r²SCAN run on Ti₂NiPdCu₂Al₂ (P4̄m2, No. 115) finished: volume per atom = 13.6 A^3/atom
r²SCAN run on Pt₂AuTe₃ (P3̄m1, No. 164) finished: volume per atom = 23.7 A^3/atom
r2SCAN+rVV10 run on Ba₃SnCl₈ (I4/mmm, No. 139) finished: volume per atom = 30.9 A^3/atom
r²SCAN run on ordered K₀.₅Na₀.₅RuO₄ (C2/m, No. 12) finished: volume per atom = 15.8 A^3/atom
r²SCAN run on Y₇NiS₅ (Cmcm, No. 63) finished: volume per atom = 22.3 A^3/atom
r²SCAN run on CaO₂ (Immm, No. 71) finished: volume per atom = 12.7 A^3/atom
r²SCAN run on Y₄Ag₃In₂ (C2/m, No. 12) finished: volume per atom = 24.4 A^3/atom
r²SCAN run on CaNi₂Rh₃ (P6/mmm, No. 191) finished: volume per atom = 15.5 A^3/atom
r2SCAN+U run on K₂MnNb₆Cl₁₈ (R3̄, No. 148) finished: volume per atom = 23.1 A^3/atom
r2SCAN+rVV10 run on Tl₃CeTe₃ (P2₁/m, No. 11) finished: volume per atom = 37.9 A^3/atom
r²SCAN run on Ca₂ZnZrS₅ (Cmc2₁, No. 36) finished: volume per atom = 21.5 A^3/atom
r²SCAN run on NdPt₂B (P6₂22, No. 180) finished: volume per atom = 17.2 A^3/atom; vs measured: volume = 16.73 Å³/atom (diffraction)
r²SCAN run on Cu3SnSe2S2 (C2) finished: volume per atom = 20.7 A^3/atom
r²SCAN run on Ti₂PtCu₃ (Fddd, No. 70) finished: volume per atom = 13.8 A^3/atom
r²SCAN run on TiMnPt2Ga2 (P-3m1) finished: volume per atom = 15.1 A^3/atom
r2SCAN+U run on Cs₃MoF₈ (I4̄2m, No. 121) finished: volume per atom = 19.1 A^3/atom
r²SCAN run on MgV₄S₈ (F4̄3m, No. 216) finished: volume per atom = 18.5 A^3/atom
r2SCAN+U run on Rb₂LiFeCl₆ (Fm3̄m, No. 225) finished: volume per atom = 24.6 A^3/atom
r2SCAN+rVV10 run on RaAm₂Si₂S₈ (Cc, No. 9) finished: volume per atom = 24.7 A^3/atom
r²SCAN run on Sr3Pd2Sn3 (C2/m) finished: volume per atom = 28.2 A^3/atom
r²SCAN run on LTA-type zeolite SiO₂ finished: volume per atom = 23.5 A^3/atom; vs measured: SiO2 (P3221): volume = 12.58 Å³/atom (298 K, diffraction)
r2SCAN+rVV10 run on KLaSiSe₄ (P2₁, No. 4) finished: volume per atom = 28.8 A^3/atom
r²SCAN run on Mg2(SeO3)F2 (Pnma) finished: volume per atom = 11.7 A^3/atom
r2SCAN+U run on MgNi₂(PO₄)₂ (C2/c, No. 15) finished: volume per atom = 10.8 A^3/atom
r2SCAN+U run on Fe₇Nb(PO₄)₁₂ (P1, No. 1) finished: volume per atom = 13.0 A^3/atom
r2SCAN+U+rVV10 run on V₃OF₁₁ (P2₁, No. 4) finished: volume per atom = 12.1 A^3/atom
r²SCAN run on Sr4Rh3Zn (Pmm2) finished: volume per atom = 27.9 A^3/atom
r²SCAN run on K4Y3BiO8 (R-3m) finished: volume per atom = 16.4 A^3/atom
r2SCAN+rVV10 run on Rb2OsBrCl6 (P-1) finished: volume per atom = 29.6 A^3/atom
r²SCAN run on Sc5Mg24 (I-43m) finished: volume per atom = 22.9 A^3/atom
r2SCAN+rVV10 run on La₅MgTe₈ (I4̄, No. 82) finished: volume per atom = 31.9 A^3/atom
r²SCAN run on Y₄N₃S (P6₃/mmc, No. 194) finished: volume per atom = 16.2 A^3/atom